{"compound": "ordered MoSSe0.5Te0.5", "space_group": "P3m1", "system": "(0001) in-plane biaxial strain of -0.5%", "method": "LDA", "min. optical phonon freq. at Γ (imag. as negative) [cm-1]": 29.43}
{"compound": "CdPbSSe", "space_group": "R3m", "method": "PBEsol", "min. optical phonon freq. at Γ (imag. as negative) [cm-1]": 64.52}
{"compound": "indium trifluoride", "space_group": "Pm-3m", "lab value": "InF3 (R-3c): refractive index 1.453 (at 589 nm, only one index listed)", "method": "PBE", "min. optical phonon freq. at Γ (imag. as negative) [cm-1]": 103.1, "direction-averaged optical dielectric constant": 2.120, "n_avg (long-wavelength limit, mean over directions)": 1.456, "birefringence (ne − no)": 0.000}
{"compound": "NiSi2", "space_group": "Fm-3m", "system": "at 3 GPa", "method": "GFN1-xTB (tight binding)", "min. optical phonon freq. at Γ (imag. as negative) [cm-1]": 191.2}
{"compound": "InGaPAs", "space_group": "P3m1", "method": "PBE", "min. optical phonon freq. at Γ (imag. as negative) [cm-1]": 52.77}
{"compound": "CoMnTa6C8", "space_group": "C2/m", "method": "MACE-MPA-0 (machine-learned potential)", "min. optical phonon freq. at Γ (imag. as negative) [cm-1]": 78.90}
{"compound": "Sr2Na5As3", "space_group": "I4/mmm", "method": "MACE-MPA-0 (machine-learned potential)", "min. optical phonon freq. at Γ (imag. as negative) [cm-1]": 33.28}
{"compound": "alpha-elemental tin", "system": "[001] axis strained uniaxially by -0.8%", "method": "GFN1-xTB (tight binding)", "min. optical phonon freq. at Γ (imag. as negative) [cm-1]": 213.6}
{"compound": "Al2GaScO6", "space_group": "R3", "method": "SevenNet-l3i5 (machine-learned potential)", "min. optical phonon freq. at Γ (imag. as negative) [cm-1]": 179.3}
{"compound": "ordered Zr0.5Hf0.5O2", "space_group": "P4/mmm", "method": "MACE-MPA-0 (machine-learned potential)", "min. optical phonon freq. at Γ (imag. as negative) [cm-1]": -200.3}
{"compound": "HfZr2S6", "space_group": "P-3m1", "method": "SevenNet-0 (machine-learned potential)", "min. optical phonon freq. at Γ (imag. as negative) [cm-1]": 63.05}
{"compound": "Ni2ThGe2", "space_group": "I4/mmm", "system": "(001) in-plane biaxial strain of +1.5%", "method": "r2SCAN", "min. optical phonon freq. at Γ (imag. as negative) [cm-1]": 19.09}
{"compound": "CaMgZn4As4", "space_group": "P2/m", "system": "+2.25% shear strain between [100] and [010]", "method": "PET-MAD-S 1.6+D3(BJ) (machine-learned potential)", "min. optical phonon freq. at Γ (imag. as negative) [cm-1]": 64.55}
{"compound": "aluminium nitride", "system": "(11-20) in-plane biaxial strain of +2.4%", "method": "PET-OMat-S (machine-learned potential)", "min. optical phonon freq. at Γ (imag. as negative) [cm-1]": 232.2}
{"compound": "CuPt3", "space_group": "Pmmm", "system": "at 5 GPa", "method": "PET-MAD-S 1.6 (machine-learned potential)", "min. optical phonon freq. at Γ (imag. as negative) [cm-1]": 79.26}
{"compound": "cubic perovskite yttrium monoaluminate", "lab value": "YAlO3 (orthorhombic distorted perovskite (Pbnm), Pnma): electronic permittivity 3.677 (single crystal, along a, 300 K, spectroscopic ellipsometry)", "method": "PBEsol", "min. optical phonon freq. at Γ (imag. as negative) [cm-1]": -79.98, "direction-averaged optical dielectric constant": 4.682}